Calculated properties

LaYGeN2O2 (P3m1) was studied in LAK, where its calculated band gap equals 1.98 eV. Within evGW0@r2SCAN, NiAs-type BaO (P63/mmc) (-2.4% biaxial strain in the (11-20) plane, other dimensions held) is found to have an onset of strong absorption (10 per μm) of 5.140 eV, a reflectance at 589 nm of 11.79 %, a refractive index at 589 nm of 2.046, an extinction coefficient at 589 nm of 0.000, a refractive index at 193 nm of 2.554 and an extinction coefficient at 193 nm of 0.857. In the lab, unstrained BaO (Fm-3m) shows a refractive index of 1.98 (at 589 nm, made by fusion). Within r2SCAN, double perovskite La2ZnIrO6 (at p = 7.5 GPa) is found to have a largest spin moment on one atom of 0.633 μB. When La2ZnIrO6 (monoclinic double perovskite, P21/c) at ambient pressure is measured, the ordered moment is 0.87 μB (for Ir, 1.8 K, neutron powder diffraction). PbMoF6 (P312) (+1.5% uniaxial strain along [0001]) was studied in sX-LDA, where its calculated band gap equals 2.13 eV. Within HSE06, CaHfPb2O6 (F-43m) is found to have a calculated smallest direct gap of 4.276 eV and a median energy of the optical transitions of 8.302 eV. BaSr2Bi2O6 (I4/mmm) was studied in SCAN+rVV10, where its calculated smallest direct gap equals 1.448 eV. Within r2SCAN, Y3SnN (Pm-3m) (remark: doubtful: two programs disagree under PBEsol) is found to have a mean distance to the nearest neighbour of 2.594 Å and a mean distance from the Sn site to its 12 nearest neighbours of 3.388 Å. Ba3Mn2O7 (Imm2) was studied in SevenNet-l3i5 (machine-learned potential) (remark: doubtful), where its lowest optical phonon at the zone centre (negative if imaginary) equals 69.84 cm⁻¹. MoIr2Co (Cmcm) was studied in LAK, where its density of states within about 0.2 eV of the Fermi level equals 0.824 states/eV per atom. Within HSE06, Cs2RbAsF6 (Fm-3m) (under biaxial strain of +2.4% in the (110) plane) is found to have a volume of 21.9 Å³/atom. Sc2InAuSe4 (P2/m) was studied in PBEsol, where its energy of formation equals -0.97 eV/atom. Cr (Im-3m) (under biaxial strain of +1% in the (001) plane) was studied in MEAM (force field), where its energy relative to the unstrained cell equals 2.821 meV/atom and its mean in-plane stress, positive in tension equals 3.738 GPa. Sr2FeCuO4 (C2/m) (at p = 4.5 GPa) was studied in HISS, where its net moment equals 0.00 μB/atom. SrPdTe (I41md) was studied in PET-OMat-S (machine-learned potential) (remark: without LO-TO splitting), where its top optical phonon equals 163 cm-1. Within PBEsol, TaCoAgAl (F-43m) is found to have an energy of formation of 0.00 eV/atom. Within HSE06, GaAl2P3 (P3m1) (uniaxial strain ∥ [0001]: +1.6%, transverse dimensions constant) is found to have a calculated band gap of 2.27 eV. Mg2TlAl2 (P2/m) was studied in PET-MAD-S 1.6 (machine-learned potential), where its energy of formation equals 0.05 eV/atom. BiSO (I4/mmm) was studied in PBEsol, where its energy of formation equals -0.88 eV/atom. Within HSE06, HfFe2Ge (Fm-3m) is found to have an energy of formation of 0.03 eV/atom. B20 CoSi (P213) was studied in r2SCAN, where its density equals 6.864 g/cm³, its mean distance to the nearest neighbour equals 2.293 Å, its lattice constant a equals 4.383 Å and its mean distance from the Co site to its 13 nearest neighbours equals 2.509 Å. Experimentally, it has a density of 6.5 g/cm³ (B20) and a = 4.438 Å (B20 (FeSi type)). GeMg4O5 (I4/mmm) (at 15 GPa) was studied in MACE-MPA-0 (machine-learned potential), where its volume equals 9.8 Å³/atom. Within r2SCAN+rVV10+SOC, C4H6N2S2Sn (Pmmn) is found to have an energy of formation of -0.05 eV/atom. Within HSE06+D3(BJ), C13H6F4O4Te (P212121) (remark: without LO-TO splitting) is found to have a top optical phonon of 3276 cm-1. Within r2SCAN, Ir2Co3PtAl2 (Pmmm) (under biaxial strain of -0.5% in the (001) plane) is found to have a volume of 13.1 Å³/atom.